Calculated properties

Q: What does AM05 give for galena (lead sulphide) in Fm-3m?
A: The average volume per atom is 25.9 A^3/atom.
In experiments on it, the volume is 26.15 Å³/atom (diffraction).

Q: What does r2SCAN+rVV10 give for CsCeCdSe₃ in Cmcm?
A: The E_coh is 4.04 eV per atom.

Q: What does MS2 give for CsCl-type TmCd in Pm-3m?
A: The average volume per atom is 24.1 A^3/atom.
As measured, TmCd (Pm-3m) has a volume of 24.21 Å³/atom (diffraction).

Q: What does vdW-DF-cx give for orthorhombic palladium disulfide in Pbca?
A: The heat of formation is -0.31 eV per atom.
Experimentally, it has a formation enthalpy of -19 kcal/mol.

Q: What does revPBE+D3 give for La₄FeSb₂S₁₀ in Pbcm?
A: The heat of formation is -1.56 eV per atom.

Q: What does B3LYP give for alpha-lithium orthoborate?
A: The static dielectric constant κ is 7.0.
Experimentally, it has a static permittivity of 5 (ceramic, microwave frequency, sintered at 600 C).

Q: What does revPBE give for antifluorite Li2Te in Fm-3m?
A: The average volume per atom is 23.9 A^3/atom.
Experiment gives it a volume of 22.93 Å³/atom (diffraction).

Q: What does r2SCAN+rVV10, corrected for spin-orbit coupling give for Bi₂Fe₄O₉ in Pbam?
A: The heat of formation is -1.54 eV per atom.